{"formula": "CdZnW2O8", "sg": "P2, monoclinic", "xc": "DFT-PBEsol", "lattice parameter a [Å]": 4.838, "lattice parameter b [Å]": 5.843, "cell length c [Å]": 5.004, "mass density [g/cm³]": 7.907, "nearest-neighbor distance averaged over all atoms [Å]": 1.895, "cell angle beta (conventional cell) [°]": 91.02}
{"formula": "HfSnS3Se", "sg": "P3m1, trigonal", "xc": "r2SCAN+D3(BJ)", "calculated minimum direct band gap [eV]": 1.596}
{"formula": "ordered Sn0.75Ge0.25O2", "sg": "C2/m, monoclinic", "case": "-1.5% axial strain in the [100] direction", "xc": "MACE-MPA-0 (machine-learned potential)", "total energy per atom referenced to zero strain [meV atom⁻¹]": 1.139, "uniaxial stress σ (positive in tension) [GPa]": -2.018}
{"formula": "Cd3Hg2S3Se2", "sg": "R3m, rhombohedral", "xc": "DFT-PBE", "elastic tensor component C44 [GPa]": 13.47, "νH": 0.355, "aggregate compressional wave velocity VP [km s⁻¹]": 3.414, "polycrystalline shear wave velocity [km s⁻¹]": 1.619, "Debye temperature from elastic wave velocities [K]": 178.9}
{"formula": "InLiO", "sg": "P4/mmm, tetragonal", "xc": "DFT (r2SCAN)", "electronic DOS in a window of about ±0.2 eV centered on the Fermi energy [states/eV per atom]": 0.128}
{"formula": "HgZn3S2Se2", "sg": "P3m1, trigonal", "xc": "PET-OMAD-S (machine-learned potential)", "atomic volume [Å³ per atom]": 22.2}
{"formula": "Re2AuGa", "sg": "P4/mmm", "xc": "revPBE", "formation energy from the elements [eV/atom]": 0.52}
{"formula": "Bi2AlFeO6", "sg": "R3, rhombohedral", "case": "-3% axial strain in the [0001] direction", "xc": "DFT-PBEsol", "remark": "not the ground state", "net spin moment [μ_B/atom]": 0.50}
{"formula": "monoclinic cesium dihydrogen phosphate", "sg": "P2_1/m, monoclinic", "case": "+0.75% (001) biaxial strain", "xc": "DFT-PBE", "atomic volume [Å³ per atom]": 15.5, "measured": "unstrained CsH2PO4 (P21/m): volume = 14.67 Å³/atom (diffraction)"}
{"formula": "IrCu2Al", "sg": "R3m", "case": "on the lattice of AgCu2Al", "xc": "DFT (r2SCAN)", "electronic DOS in a window of about ±0.2 eV centered on the Fermi energy [states/eV per atom]": 0.486}
{"formula": "double perovskite Ba2ScNbO6", "sg": "Fm-3m, cubic", "case": "+1.6% (001) biaxial strain", "xc": "PET-OMat-S+D3(BJ) (machine-learned potential)", "atomic volume [Å³ per atom]": 14.5}
{"formula": "ZnSnS2", "case": "sheet", "xc": "PET-MAD-S 1.6 (machine-learned potential)", "formation energy from the elements [eV/atom]": -0.59}
{"formula": "HfCrAlC", "sg": "P6_3mc, hexagonal", "case": "keeping the TiCrAlC lattice", "xc": "DFT-PBE", "electronic DOS in a window of about ±0.2 eV centered on the Fermi energy [states/eV per atom]": 0.522, "DOS spin polarization near EF [%]": -34.08, "highest spin magnetic moment among all atomic sites [Bohr magnetons]": 0.553}
{"formula": "SiC", "sg": "I-4m2", "case": "-2% biaxial strain in the (001) plane", "xc": "Tersoff (force field)", "total energy per atom referenced to zero strain [meV atom⁻¹]": 7.885, "mean biaxial stress (tension positive) [GPa]": -5.962}
{"formula": "ordered TiSi0.5Ge0.5", "sg": "Pmmm, orthorhombic", "xc": "DFT (LDA)", "electronic DOS in a window of about ±0.2 eV centered on the Fermi energy [states/eV per atom]": 0.583}
{"formula": "TiVGe4", "sg": "F222", "case": "+3% uniaxial strain along [010], other dimensions held", "xc": "DFT-PBEsol", "calculated energy gap [eV]": 0.00}
{"formula": "β-gallium(II) sulfide", "case": "initially P63/mmc", "xc": "HSE06@PBE", "calculated energy gap [eV]": 2.27, "measured": "band gap = 2.5 eV"}
{"formula": "PbSi3C4", "sg": "Cm", "xc": "PET-MAD-S 1.6 (machine-learned potential)", "Voigt–Reuss–Hill shear modulus [GPa]": 126.2, "VRH Young's modulus [GPa]": 306.0, "νH": 0.213, "aggregate compressional wave velocity VP [km s⁻¹]": 7.738, "polycrystalline shear wave velocity [km s⁻¹]": 4.675, "Debye temperature from elastic wave velocities [K]": 668.3}
{"formula": "Sr2OsGeO6", "sg": "Fm-3m, cubic", "xc": "MACE-MPA-0 (machine-learned potential)", "remark": "without LO-TO splitting", "highest optical phonon frequency at Γ [cm-1]": 741}
{"formula": "ZrMn9In2", "sg": "P4/mbm, tetragonal", "xc": "DFT-PBE", "lattice parameter a [Å]": 8.326, "cell length c [Å]": 4.937}
{"formula": "Hf3GeO8", "sg": "Cmmm, orthorhombic", "case": "pressure: 3 GPa", "xc": "HSE06@PBE", "calculated minimum direct band gap [eV]": 2.918}
{"formula": "cubic Laves phase lanthanum dialuminide", "xc": "DFT-PBE", "electronic DOS in a window of about ±0.2 eV centered on the Fermi energy [states/eV per atom]": 0.643}
{"formula": "Ga4AlP2As3", "sg": "R3m, rhombohedral", "case": "(0001)-plane biaxial strain: +1%, cell clamped out of plane", "xc": "DFT (LDA)", "effective mass of electrons [m0]": 0.07}
{"formula": "theta-alumina", "sg": "C2/m, monoclinic", "case": "+2% axial strain in the [001] direction", "xc": "HSE06@PBE", "calculated minimum direct band gap [eV]": 6.758, "measured": "unstrained Al2O3 (hR10, R-3c): band gap = 8.7 eV (ceramic, >99% purity)"}